Simulation summary

Compound; Symmetry; System; Method; Remark; Atomic volume [A^3/atom]; measured
LaSc2Ga3; P4/mmm; biaxial ε_∥ = +1.6%, (001) plane; HISS; -; 22; -
tetragonal BaWO4; -; pressure: 3 GPa; GGA-PBEsol; -; 16; -
In2GaAlSe4; C2; -; PET-MAD-S 1.6 (machine-learned potential); doubtful: it relaxed to a cell whose proportions differ from the given one's by over 8%; 28; -
GaAl3PAs3; Amm2; biaxial ε_∥ = +3%, (001) plane; r²SCAN; -; 23; -
CaPbO2S; P4mm; -; GGA-PBEsol; -; 18; -
AuBC4N4; P-43m; -; PET-OMAD-S (machine-learned potential); -; 18; -
TiCu3; Pm-3m; -; GGA-PBEsol; -; 13; -
W2ZnSi3; P4mm; -; PET-OMat-S (machine-learned potential); -; 14; -
Sr3STe2; P-3m1; -; GGA-PBEsol; -; 33; -
GeSi2; P-3m1; pressure: 1 GPa; GFN1-xTB (tight binding); -; 23; -
CsRbNa2S2; P4mm; -; WC; -; 29; -
Sc2BiTe; C2/m; -; HSE; -; 26; -
CaCu2In; Pmma; -; GGA-PBEsol; -; 19; -
GeO; P2_1/m; -; r2SCAN+rVV10; -; 16; -
Ta2CrFe; Fm-3m; biaxial ε_∥ = +3%, (001) plane; r²SCAN; -; 15; -
Tl2Ga2Se3Te; R3m; biaxial ε_∥ = +2.4%, (0001) plane; rVV10; -; 31; -
W3MoSe4Te4; Pmm2; -; rVV10; -; 24; -
Y2ZrScP2; Immm; biaxial ε_∥ = +1.6%, (001) plane; r2SCAN+D3(BJ); -; 21; -
In3Al2P3As2; R3m; -; PET-OMat-S+D3(BJ) (machine-learned potential); -; 24; -
Zn2Cd3Se2Te3; Imm2; pressure: 2 GPa; r²SCAN; -; 29; -
Si4GeSn3; Cm; -; r²SCAN; -; 26; -
KAgPCl6; C2; -; r2SCAN+SOC; -; 28; -
SrMgCu2Si2; P-3m1; -; GGA-PBEsol; -; 18; -
V2WRh; P4/mmm; -; BLYP; -; 15; -
MnIr3Al2; P-3m1; -; GGA-PBEsol; -; 13; -
Si6SnC2Ge3; Fmm2; -; LDA; -; 18; -
HfV2C2; R-3m; -; HSE; -; 11; -
MgZrAuAg; F-43m; -; WC; -; 18; -
rock salt LuSe; -; -; PET-OMat-S (machine-learned potential); -; 22; volume = 21.67 Å³/atom (diffraction)
GePtO4; I4_1md; -; SG4; -; 10; -
AgCuTlInSe4; I-4; -; PET-OMat-S (machine-learned potential); -; 28; -
scheelite-type HfSiO4; -; biaxial ε_∥ = +1.2%, (110) plane; r²SCAN; -; 10; unstrained HfSiO4 (I41/amd): volume = 10.73 Å³/atom (diffraction)